Computed values

SevenNet-0 (machine-learned potential) gives the (100) surface of monoclinic Cd4LaNaP4 (P2/m) (7.0 Å thick film) a γ_surf of 0.3 J/m^2. MACE-MPA-0 (machine-learned potential) gives the (001) surface of orthorhombic W2VSi6 (Immm) (4.8 Å thick film) a γ_surf of 2.4 J/m^2. PET-OMat-S (machine-learned potential) predicts that a neutral selenium-on-tin antisite defect (SeSn) in orthorhombic SnZrSe4 (Imma) (vs. pure elements, 24 atoms/cell) has a formation energy E_f of 1.5 eV. Measurements on BAs (F-43m) find a volume of 13.63 Å³/atom (diffraction). PET-OMAD-S (machine-learned potential) gives cubic BAs a cell volume per atom of 14 Å³/atom. MACE-MPA-0 (machine-learned potential) gives the (110) surface of beta-Lu2Si2O7 (15.9 Å thick film) a γ_surf of 1.0 J/m^2. PET-OMAD-S (machine-learned potential) gives the (100) surface of HfNi2Si2 (I4/mmm) (3.7 Å film) a γ_surf of 2.2 J/m^2. PW91 predicts that orthorhombic PdPtGe2 (Pmn2_1) has a calculated electronic band gap of 0.0 eV. DFT (PBE) predicts that orthorhombic ordered Hf0.5Zr0.5N (Pmma) has a density of states N(E) averaged over approximately E_F ± 0.4 eV of 0.244 states/eV per atom. Experimentally, undoped SnO2 (rutile, P42/mnm) has a band gap of 3.7 eV. PBE0@PBE predicts that a germanium-on-tin substitution (GeSn) in rutile SnO2 (P4_2/mnm) (1 out of 8) has a calculated largest energy gap near the Fermi level of 3.498 eV and a calculated energy of the lowest unoccupied state relative to the highest occupied state of 3.498 eV. DFT (PBEsol) gives orthorhombic ordered MgCrPBr0.25Cl0.75 (Imm2) a volumetric mass density of 2.809 g/cc, an avg. NN distance r_NN of 2.410 Å, a lattice parameter a of 7.500 Å, a lattice parameter b of 8.814 Å, a c-axis length of 11.00 Å and a Br–neighbour distance averaged over the 4 closest atoms of 2.641 Å. DFT (PBE) gives rhombohedral ordered LiTa0.75Nb0.25O3 (R3) (remark: doubtful: it includes the strain energy of another functional's geometry) a formation energy from the elements of -2.7 eV per atom. DFT-LDA gives MnRuAs (P-62m) (remark: doubtful: it includes the strain energy of another functional's geometry) a formation energy from the elements of 0.0 eV per atom. PBE0 predicts that Ti4Ni4SiGe3 (P-43m) (remark: doubtful: it includes the strain energy of another functional's geometry) has a mixing energy relative to TiNiSi and TiNiGe in the F-43m structure of 0.089 meV per atom. r2SCAN+rVV10 gives the (100) surface of AuIn2 (P4/nmm) (3.5 Å film) a workfunction of 4.1 eV. r2SCAN meta-GGA gives the (010) surface of orthorhombic NbZrHfN3 (Imm2) (6.8 Å thick film) a workfunction of 2.2 eV. DFT (PBE) predicts that InGaAl2O6 (R3) has an isotropic aggregate V_S of 4.133 km/s and a θ_D from elastic constants of 634.7 K.